Computed values

In the lab, unstrained CoAl (Pm-3m) shows a resistivity of 14 μΩ cm (295 K). In the lab, unstrained CoAl (Pm-3m) shows a resistivity of 16.6 μΩ cm. At the DFT (PBEsol) level, β-CoAl (uniaxially strained by -2% along [001]) shows a ρ_ab (phonon-limited, 300 K) of 3.828 μΩ·cm, a phonon-limited resistivity along the c axis at 300 K of 4.031 μΩ·cm, an electron-phonon coupling parameter of 0.067 and an electronic mean free path at T = 300 K of 62.34 nm.

At the DFT (r2SCAN) level, InCu2Sn (P-6m2) (keeping the AgCu2Sn lattice) shows a ρ_ab (phonon-limited, 300 K) of 5.417 μΩ·cm, a phonon-limited resistivity along the c axis at 300 K of 7.850 μΩ·cm, an electron-phonon coupling parameter of 0.384 and an electronic mean free path at T = 300 K of 15.30 nm.

At the DFT (PBEsol) level, ZrTi2HfN4 (P4mm) (on the lattice of ZrTi2NbN4) shows a ρ_ab (phonon-limited, 300 K) of 20.03 μΩ·cm, a phonon-limited resistivity along the c axis at 300 K of 21.25 μΩ·cm, an electron-phonon coupling parameter of 0.894 and an electronic mean free path at T = 300 K of 3.831 nm.

Experimentally, Ti2AlN (MAX phase, P63/mmc) at ambient pressure has a resistivity of 25 μΩ cm (300 K, residual resistivity ratio 8.5). Experimentally, Ti2AlN (P63/mmc) at ambient pressure has a resistivity of 34.3 μΩ cm (300 K, residual resistivity ratio 2.8). According to DFT (r2SCAN), H-phase Ti2AlN (at a pressure of 15 GPa) has a ρ_ab (phonon-limited, 300 K) of 12.66 μΩ·cm, a phonon-limited resistivity along the c axis at 300 K of 19.55 μΩ·cm, an electron-phonon coupling parameter of 0.261 and an electronic mean free path at T = 300 K of 9.914 nm.